| compound | symmetry | system | theory | remark | volume [Å³/atom] | measured |
|---|---|---|---|---|---|---|
| Nb1 Rh2 Zn1 | I4/mmm, #139 | - | rSCAN | - | 14.6 | - |
| Cr5 Si1 | Cmmm, #65 | at 5 GPa | r2SCAN meta-GGA | doubtful | 11.8 | - |
| Cd3 S2 Te2 Zn1 | R3m, #160 | -1% biaxial strain in the (0001) plane | HSE06 hybrid DFT | - | 28.3 | - |
| Hg1 I1 In1 Te1 | P3m1, #156 | -1.6% biaxial strain in the (0001) plane | HSE06+D3 | - | 36.7 | - |
| C₉H₅N | P-1, #2 | at 2 GPa | rVV10 | - | 9.6 | C9H5N (P-1) at ambient pressure: volume = 11.28 Å³/atom (120 K, diffraction) |
| Se1 Te1 Zr1 | P3m1, #156 | - | r²SCAN+D3(BJ) | - | 28.2 | - |
| PtRh4 | I4/m | - | HSE06 hybrid DFT | - | 13.8 | - |
| Ir2 Mg1 O6 | P-42₁m, #113 | - | MACE-MPA-0 (machine-learned potential) | - | 11.1 | - |
| C5H5NTe3 | P-1 | - | r²SCAN+D3(BJ) | - | 14.9 | - |
| Al12 Cr1 | Im-3, #204 | - | SevenNet-l3i5 (machine-learned potential) | - | 16.2 | - |
| ThMn2Si2 | I4/mmm | spins up-up-down | DFT (PBEsol) | - | 16.0 | ThMn2Si2 (I4/mmm): volume = 16.97 Å³/atom (diffraction) |
| PdSiTe | Pca21 | - | SOGGA | - | 19.3 | - |